{"formula": "GaAlP2", "sg": "P-4m2", "case": "+1% biaxial strain in the (001) plane", "xc": "PET-OMAD-S (machine-learned potential)", "volume per atom [Å3/atom]": 20.5}
{"formula": "NaTlSe2", "sg": "#187", "xc": "WC", "volume per atom [Å3/atom]": 28.2}
{"formula": "Zn5SeTe4", "sg": "Imm2", "xc": "SCAN+rVV10", "volume per atom [Å3/atom]": 26.7}
{"formula": "Cu2MnSiSe2Te2", "sg": "#42", "xc": "PBEsol+U", "volume per atom [Å3/atom]": 24.1}
{"formula": "yttrium disilicide (YSi2)", "sg": "#191", "case": "+3.6% uniaxial strain along [1-100]", "experimental value": "unstrained YSi2 (P6/mmm): volume = 17.71 Å³/atom (diffraction)", "xc": "r2SCAN", "volume per atom [Å3/atom]": 19.1}
{"formula": "Au2Ge2BiSb", "sg": "#6", "xc": "r2SCAN", "volume per atom [Å3/atom]": 22.7}
{"formula": "NaAu2Cl3", "sg": "#139", "xc": "HSEsol", "volume per atom [Å3/atom]": 24.4}
{"formula": "ordered Hg0.25Mg0.75Te", "sg": "#38", "case": "-1% uniaxial strain along [001]", "xc": "SevenNet-l3i5+D3(BJ) (machine-learned potential)", "volume per atom [Å3/atom]": 33.6}